Calculated properties

formula & space group & system & method & remark & ω$_{max}$(Γ) [1/cm] & experiment \\
\hline
RuIrNiAl$_3$ & P4mm, tetragonal & - & SevenNet-l3i5 (machine-learned potential) & without LO-TO splitting & 391 & - \\
Ni$_3$Sn & I4/mmm, tetragonal & (110)-plane biaxial strain: -3% & HISS & without LO-TO splitting & 278 & - \\
Au$_5$Cu & P4/mmm, tetragonal & - & HSE & without LO-TO splitting & 183 & - \\
ZnTiGa$_2$ & P4/mmm, tetragonal & - & GGA-PBEsol & without LO-TO splitting & 277 & - \\
Zn$_2$HgSbI$_3$ & Pm, monoclinic & - & GGA-PBEsol & without LO-TO splitting & 223 & - \\
InGaB$_2$Sb$_4$ & Amm2, orthorhombic & - & HSE & without LO-TO splitting & 530 & - \\
KN3 & R-3m & - & LDA & without LO-TO splitting & 2190 & KN3 (I4/mcm): highest zone-centre phonon = 2002 cm⁻¹ (infrared) \\
3R-WS2 & R3m & - & rev-vdW-DF2 & without LO-TO splitting & 424 & WS2 (P63/mmc): highest zone-centre phonon = 438 cm⁻¹ (at 300 K, by infrared reflectance, on a pressed pellet) \\